DFT results

When Ag₃LaZr₂ (#123) is calculated with HSE06, the DOS near E_F (about ±0.2 eV) is 0.817 states/eV per atom.
When AuPd₄Sb (#166) is calculated with r2SCAN, the DOS near E_F (about ±0.2 eV) is 0.370 states/eV per atom.
When TaAg8 (I4/mmm) is calculated with LDA, the DOS near E_F (about ±0.2 eV) is 0.406 states/eV per atom.
When Y₃GaSe₂ (#71) (at 6 GPa) is calculated with PBEsol, the DOS near E_F (about ±0.2 eV) is 0.223 states/eV per atom.
We ran r2SCAN on B19 VPt (+3.6% uniaxial strain along [100], other dimensions held) (remark: doubtful: the average over energy may be far from the value at the Fermi level itself, and can even change the other way) and found that its DOS near E_F (about ±0.2 eV) is 1.027 states/eV per atom.
We ran r²SCAN+rVV10 on Cu₇Ag (#225) and found that its DOS near E_F (about ±0.2 eV) is 0.299 states/eV per atom.
When Pt₅Sn₂ (#123) (+2% uniaxial strain along [110]) is calculated with r2SCAN, the DOS near E_F (about ±0.2 eV) is 0.198 states/eV per atom, the elastic strain energy is 3.932 meV/atom and the tension-positive uniaxial stress is 3.253 GPa.
We ran r2SCAN on Ag₂Al (#65) (-0.5% uniaxial strain along [010]) and found that its DOS near E_F (about ±0.2 eV) is 0.245 states/eV per atom, its elastic strain energy is 0.120 meV/atom and its tension-positive uniaxial stress is -0.494 GPa.
When Na2MoF6 (P-31m) is calculated with MS1, the DOS near E_F (about ±0.2 eV) is 0.888 states/eV per atom, the spin polarization near E_F is 100 % and the largest atomic spin magnetic moment is 1.758 μB.
When Co₅SnAs₂ (#71) is calculated with PBEsol+SOC, the DOS near E_F (about ±0.2 eV) is 1.112 states/eV per atom, the largest atomic spin magnetic moment is 0.577 μB and the highest atom-resolved orbital moment m_L in absolute value is 0.056 μB.
We ran vdW-DF3-opt1 on Ta₃Sb₄ (#139) (on the lattice of Zr3Sb4) and found that its DOS near E_F (about ±0.2 eV) is 0.631 states/eV per atom.
In experiments on Nd2CuO4 (I4/mmm), the ordered moment is 1.3 μB (for Nd, 0.4 K, neutron diffraction). We ran r2SCAN on neodymium cuprate (#139) and found that its DOS near E_F (about ±0.2 eV) is 1.246 states/eV per atom, its spin polarization near E_F is 93.50 % and its largest atomic spin magnetic moment is 2.824 μB.
When Hf₂Pd₃Au₄ (#12) (+2.4% uniaxial strain along [010], other dimensions held) is calculated with r²SCAN+D3(BJ)-ATM, the DOS near E_F (about ±0.2 eV) is 0.322 states/eV per atom.
We ran LDA on SrLi4Ge3 (P4/mmm) (on the lattice of SrMg4Ge3) and found that its DOS near E_F (about ±0.2 eV) is 0.500 states/eV per atom.
When Cd₃Cu₂O₅ (#71) (on the lattice of Ca3Cu2O5) is calculated with PBEsol, the DOS near E_F (about ±0.2 eV) is 0.256 states/eV per atom.
We ran r2SCAN on HfTi₂B₄ (#71) and found that its DOS near E_F (about ±0.2 eV) is 0.287 states/eV per atom, its arithmetic mean of the Voigt and Reuss shear moduli is 222.5 GPa, its Hill Young's modulus E_H is 505.1 GPa, its Poisson's ratio (Voigt–Reuss–Hill average) is 0.135, its longitudinal sound speed in the polycrystalline material is 8.499 km s⁻¹ and its transverse acoustic velocity v_T in polycrystalline form is 5.521 km s⁻¹.
When MnOs₄Co₂Pd (#139) is calculated with r2SCAN (remark: doubtful: it relaxed to a cell whose proportions differ from the given one's by over 8%), the DOS near E_F (about ±0.2 eV) is 0.726 states/eV per atom, the spin polarization near E_F is -5.05 % and the largest atomic spin magnetic moment is 3.382 μB.
We ran BEEF-vdW on MnCo₂Zn₃ (#65) and found that its DOS near E_F (about ±0.2 eV) is 0.766 states/eV per atom, its spin polarization near E_F is -57.48 % and its largest atomic spin magnetic moment is 3.072 μB.
When Hf₂CrMoN₂ (#38) is calculated with AM05, the DOS near E_F (about ±0.2 eV) is 0.764 states/eV per atom and the largest atomic spin magnetic moment is 1.671 μB.
When Ni₂SiGe (#225) (at 8 GPa) is calculated with PBEsol, the DOS near E_F (about ±0.2 eV) is 0.366 states/eV per atom and the ⟨v_F⟩ is 6.576 10⁵ m/s.
We ran r2SCAN on MnRh₂Ni₆ (#12) and found that its DOS near E_F (about ±0.2 eV) is 0.980 states/eV per atom, its spin polarization near E_F is -48.62 % and its largest atomic spin magnetic moment is 3.638 μB.
We ran PBEsol on Ba₂AgAu₄Sb₃ (#115) (+0.75% uniaxial strain along [110]) and found that its DOS near E_F (about ±0.2 eV) is 0.275 states/eV per atom, its elastic strain energy is 0.091 meV/atom and its tension-positive uniaxial stress is 0.248 GPa.
When HfCrIr₆ (#123) is calculated with r²SCAN-L, the DOS near E_F (about ±0.2 eV) is 0.695 states/eV per atom, the spin polarization near E_F is 28.57 % and the largest atomic spin magnetic moment is 1.655 μB.
We ran r2SCAN on B19 MoRh (Pmma) (-1% biaxial strain in the (100) plane) and found that its DOS near E_F (about ±0.2 eV) is 0.743 states/eV per atom, its ⟨v_F⟩ is 5.461 10⁵ m/s, its elastic strain energy is 5.642 meV/atom and its average in-plane stress (tensile positive) is -5.885 GPa.